At the HSE06 hybrid DFT level, Fe(SO4)F in C2/c shows a magnitude of the largest Fe magnetic moment within atomic spheres of 4.09 Bohr magnetons. As measured, Fe(SO4)F (C2/c) has an ordered moment of 4.32 μB (for Fe, at 2 K, by neutron diffraction).
According to HSE06 hybrid DFT, CaCoSnO4 in Imma has a magnitude of the largest Co magnetic moment within atomic spheres of 2.65 Bohr magnetons.
At the HSE06 hybrid DFT level, LaTi3O7 in P21/m shows a magnitude of the largest Ti magnetic moment within atomic spheres of 0.52 Bohr magnetons.
At the HSE06 hybrid DFT level, Ni2Co3Te3O16 in Cm shows a magnitude of the largest Co magnetic moment within atomic spheres of 2.59 Bohr magnetons, a magnitude of the largest Ni magnetic moment within atomic spheres of 1.71 Bohr magnetons and a magnitude of the largest O magnetic moment within atomic spheres of 0.20 Bohr magnetons.
At the HSE06 hybrid DFT level, Sr2CrMoO6 (strontium chromium molybdenum oxide) in C2/m shows a magnitude of the largest Cr magnetic moment within atomic spheres of 2.36 Bohr magnetons and a magnitude of the largest Mo magnetic moment within atomic spheres of 0.49 Bohr magnetons.
According to HSE06 hybrid DFT, NiPtIrO6 (nickel platinum iridium oxide) in P-31c has a magnitude of the largest Ni magnetic moment within atomic spheres of 1.68 Bohr magnetons, a magnitude of the largest Ir magnetic moment within atomic spheres of 1.08 Bohr magnetons and a magnitude of the largest O magnetic moment within atomic spheres of 0.17 Bohr magnetons.
At the HSE06 hybrid DFT level, CsPb2MnBr8 (cesium lead manganese bromide) in P-1 shows a magnitude of the largest Mn magnetic moment within atomic spheres of 4.09 Bohr magnetons and a magnitude of the largest Br magnetic moment within atomic spheres of 0.10 Bohr magnetons.
According to HSE06 hybrid DFT, In2GaCrO6 (indium gallium chromium oxide) in R3 has a magnitude of the largest Cr magnetic moment within atomic spheres of 2.47 Bohr magnetons.